Within PET-MAD-S 1.6+D3(BJ) (machine-learned potential), trigonal Te (+2.25% shear strain between [1-100] and [11-20]) is found to have an E_strained − E_unstrained of 0.570 meV per atom and a shear stress of 0.206 GPa.
TaVN2 (P-6m2) (on the lattice of TaNbN2) was studied in DFT-PBEsol (remark: doubtful), where its density of states within about 0.2 eV of the Fermi energy equals 0.089 states/eV per atom.
Within DFT (r2SCAN), WRu (P4/mmm) is found to have a density of states within about 0.2 eV of the Fermi energy of 0.945 states/eV per atom and a mean magnitude of the group velocity on the Fermi surface of 6.141 10⁵ m/s.
Within MACE-MPA-0 (machine-learned potential), K4ZnP2 (R-3m) (+3% shear strain between [0001] and [1-100]) is found to have an E_strained − E_unstrained of 0.534 meV per atom and a shear stress of 0.169 GPa.
Ga2Al3N5 (R3m) (+1.5% shear strain between [11-20] and [1-100]) was studied in DFT-PBEsol, where its electron effective mass m* equals 0.24 mₑ.
Within LDA (VWN), Co2NiIn3 (P-3m1) is found to have a theoretical band-gap energy of 0.00 eV.
rock-salt RbCl (Fm-3m) (at 1.5 GPa) was studied in DFT (LDA), where its cell volume per atom equals 30.6 Å3/atom. In the lab, RbCl (Fm-3m) at ambient pressure shows a volume of 35.63 Å³/atom (diffraction).
CsRb (P4/mmm) (+1% biaxial strain in the (100) plane) was studied in DFT (LDA), where its cell volume per atom equals 90.8 Å3/atom.
Within DFT (LDA), CdZnSn4O10 (Amm2) (-1% biaxial strain in the (010) plane) is found to have a theoretical minimum direct band gap of 1.031 eV.
B2NP (P-4m2) was studied in MACE-MPA-0 (machine-learned potential) (remark: doubtful: it relaxed to a cell whose proportions differ from the given one's by over 8%), where its elastic stiffness constant C44 equals 133.7 GPa, its Hill-averaged Poisson ratio equals 0.272, its empirical Vickers hardness estimate equals 13.50 GPa, its vL (polycrystal) equals 9.543 km s⁻¹, its transverse acoustic velocity vT in polycrystalline form equals 5.338 km s⁻¹ and its θD from the mean sound velocity equals 856.5 K.
Sc5In2N7 (C2/m) (C2/m order with 33% unlike pairs) was studied in DFT-PBE, where its cell volume per atom equals 11.9 Å3/atom.
Within DFT (LDA), AlB2As3 (P-6m2) (at 2 GPa) is found to have a cell volume per atom of 16.5 Å3/atom.